Computed values

TiNbMoZn in P4mm, uniaxially strained by -3% along [001]; PBEsol; volume per atom 15.4 Å³ per atom
ordered Mg2Sn0.5Si0.5O4 in F-43m; rMS-RPBEl; volume per atom 10.8 Å³ per atom
ordered InP0.6As0.4 in C2; MACE-MPA-0 (machine-learned potential); volume per atom 27.7 Å³ per atom
AuC2N3 in Cmcm; HSE06+D3; volume per atom 15.2 Å³ per atom
Al2W5 in R-3m; HSE06; volume per atom 15.6 Å³ per atom
LaInSb2Te6 in Imm2; HISS; volume per atom 33.5 Å³ per atom
BaSe3 in Cmcm; r2SCAN+rVV10; volume per atom 33.2 Å³ per atom [expt.: BaSe3 (P-421m): volume 28.15 Å³/atom (diffraction)]
HfAl2Si in I-4m2; r2SCAN; volume per atom 16.0 Å³ per atom
In4AlN2Sb3 in R3m; MS0; volume per atom 25.2 Å³ per atom
NbW in Cmme; LDA; volume per atom 16.1 Å³ per atom
Mg3Pd6Ag2Au in C2/m; HSE06; volume per atom 16.0 Å³ per atom
NbGe2 in Fddd; r2SCAN; volume per atom 16.3 Å³ per atom
Pt3In2Cu in P-3m1; PBEsol; volume per atom 16.4 Å³ per atom
NbCo2Al3 in P4/mmm; OFR2; volume per atom 12.9 Å³ per atom
La2Hf2O7 in C2/m; r2SCAN+D3(BJ)-ATM; volume per atom 17.9 Å³ per atom
Ga4NP2As in Cm; MACE-MPA-0 (machine-learned potential); volume per atom 18.9 Å³ per atom
double perovskite Ba2MgWO6 in Fm-3m; rSCAN; volume per atom 13.4 Å³ per atom [expt.: volume 13.32 Å³/atom (diffraction)]
In3Ga4SbAs6 in Cm; HSE06; volume per atom 26.0 Å³ per atom
MgPdTe in F-43m; LDA; volume per atom 20.4 Å³ per atom
Zr3Ti3Zn2Si in P-62m; PBEsol; volume per atom 17.6 Å³ per atom
Pb2PtS6 in C2/m; r2SCAN+rVV10; volume per atom 22.1 Å³ per atom
L12 VPt3, uniaxially strained by -3% along [001]; r2SCAN; volume per atom 14.7 Å³ per atom [expt.: unstrained VPt3 (Pm-3m): volume 14.49 Å³/atom (diffraction)]
YP5 in P21/m, uniaxially strained by +0.8% along [010]; PBEsol; volume per atom 19.6 Å³ per atom
L21 NbCo2Al, +1.6% (001) biaxial strain; BEEF-vdW; volume per atom 13.5 Å³ per atom
AlGaSSe2 in Cc; PBEsol; volume per atom 27.0 Å³ per atom
Zn2ScGa3O8 in R-3m; SG4; volume per atom 10.8 Å³ per atom
TaW2Mo5 in I4/mmm; r2SCAN+SOC; volume per atom 16.0 Å³ per atom
CaAu2In2 in I4/mmm; PBEsol; volume per atom 23.2 Å³ per atom
ordered In0.75Ga0.25As0.75Sb0.25 in Pm, uniaxially strained by -0.75% along [001]; PET-OMat-S (machine-learned potential); volume per atom 29.7 Å³ per atom
monoclinic BaCO3; vdW-DF3-opt2; volume per atom 15.5 Å³ per atom [expt.: BaCO3 (Pnma): volume 15.23 Å³/atom (298 K, diffraction)]
NbMoSi4C6 in Pmm2; HSE06; volume per atom 11.3 Å³ per atom
ordered Hg0.5Cd0.5Se0.75Te0.25 in Pm; PBEsol; volume per atom 29.9 Å³ per atom